compound, symmetry, system, method, remark, result, experiment
Nb2 Ni5 Pd5, "Pmmm, no. 47", -, MS2, -, reflectivity R(λ = 589 nm) 63.37 %; n(589 nm) 4.286; imaginary refractive index (589 nm) 4.343; n(193 nm) 1.023; imaginary refractive index (193 nm) 2.051, -
Bi1 Sb1 Te3, "R3m, no. 160", -, rVV10, doubtful: the gap is so narrow that the bands may be crossed or inverted, calculated smallest valence-to-conduction band gap at the same k-point 0.097 eV, -
Ga2 Pd1 Pt3 Y2, "P3m1, no. 156", -, r2SCAN+SOC, -, E_form -1.08 eV per atom, -
NaLaTa2O6, Fm-3m, -, DFT (r2SCAN), -, D(E) averaged from about 0.2 eV below to about 0.2 eV above E_F 0.286 states/eV per atom, -
Fe1 Hf2 Pt1 Sb2, "I-42d, no. 122", -, DFT (r2SCAN), -, harmonic mean of the directional hole effective masses 1.196 mₑ, -
bismuth tetroxide (BiO2), "P4_2/mnm, no. 136", -, DFT (LDA), -, D(E) averaged from about 0.2 eV below to about 0.2 eV above E_F 0.382 states/eV per atom, -
C4H4N8O2, "P2_1/c, no. 14", uniaxially strained by +2.4% along [001], HSE06+D3, -, calculated smallest valence-to-conduction band gap at the same k-point 3.626 eV; harmonic mean of the directional hole effective masses 4.027 mₑ; total energy per atom referenced to zero strain -0.048 meV/atom; uniaxial stress (tension positive) 0.063 GPa, -
Mo1 Nb2 Si4 Zr1, "R-3m, no. 166", -, DFT-PBEsol, -, E_form -0.27 eV per atom, -
C1 Mn4, "Pm-3m, no. 221", lattice parameters set to Mn4N values, DFT (r2SCAN), doubtful, elastic modulus C11 2.27 GPa; elastic modulus C12 -3.78 GPa, -
Cd2 Pb1 Se1 Te2, "Cm, no. 8", -, WC, -, calculated band gap E_g 1.28 eV, -
Ag1 Au7 Cu1 Sn3, "Imm2, no. 44", -, hybrid DFT (HSE06), -, D(E) averaged from about 0.4 eV below to about 0.4 eV above E_F 0.271 states/eV per atom, -
Au2 Mn1, "C2/m, no. 12", -, DFT (r2SCAN), -, density ρ 14.69 g/cm³; avg. NN distance r_NN 2.790 Å; a 8.977 Å; b lattice parameter 4.073 Å; c lattice constant 5.760 Å; conventional-cell β 105.5 °, "Au2 Mn1 (body-centred tetragonal, I4/mmm): density = 15.33 g/cm³ (powder, Debye-Scherrer X-ray diffraction)"
YAu2GaAl, P4/nmm, -0.8% biaxial strain in the (001) plane, DFT-PBEsol, -, mean atomic volume 19.2 A^3/atom, -
Au1 Cu1 Zn2, "Pmmn, no. 59", ε_biax = -2.4% in the (001) plane, hybrid DFT (HSE06), -, mean atomic volume 14.2 A^3/atom, unstrained Au1 Cu1 Zn2 (Fm-3m): volume = 14.26 Å³/atom (diffraction)
scheelite-type strontium molybdate(VI), "I4_1/a, no. 88", at 4 GPa, DFT (r2SCAN), -, calculated smallest valence-to-conduction band gap at the same k-point 4.108 eV, -
vacancy-ordered double perovskite cesium hexabromotellurate, -, -, hybrid DFT (HSE06), -, density ρ 4.107 g/cm³; avg. NN distance r_NN 2.985 Å; a 11.22 Å; first-shell ⟨d⟩ at the Br site 2.704 Å, a = 10.919 Å (cubic)